DFT results

When intermetallic HfPd2In (space group P4/mmm) (ε_[100] = -1.5%, uniaxial) is calculated with PBEsol, the cell volume per atom is 17.7 Å³/atom.

We ran r2SCAN on intermetallic Mn3Pd5 (space group P2/m) and found that its cell volume per atom is 14.9 Å³/atom.

When Re7Fe (space group Fm-3m) is calculated with r2SCAN (remark: doubtful), the cell volume per atom is 14.3 Å³/atom.

When MoWPt4Si6 (space group Pm) (-2% biaxial strain in the (001) plane) is calculated with r2SCAN, the cell volume per atom is 14.4 Å³/atom.

When intermetallic Mg2Pt2ZnIn (space group P-4m2) is calculated with r2SCAN+D3(BJ)-ATM, the cell volume per atom is 19.6 Å³/atom.

We ran MACE-MPA-0 (machine-learned potential) on ZnS (zinc(II) sulfide) (space group P3m1) and found that its cell volume per atom is 20.2 Å³/atom. Experiment gives ZnS (4-layer polytype, P63mc) a volume of 19.81 Å³/atom (diffraction).

When intermetallic Ba2Au2Zn (space group C2/m) (biaxial ε_∥ = +1.6%, (001) plane) is calculated with r2SCAN, the cell volume per atom is 30.8 Å³/atom.

When barium bismuth tantalum oxide (Ba2BiTaO6) (space group C2/m) is calculated with r2SCAN, the cell volume per atom is 15.8 Å³/atom.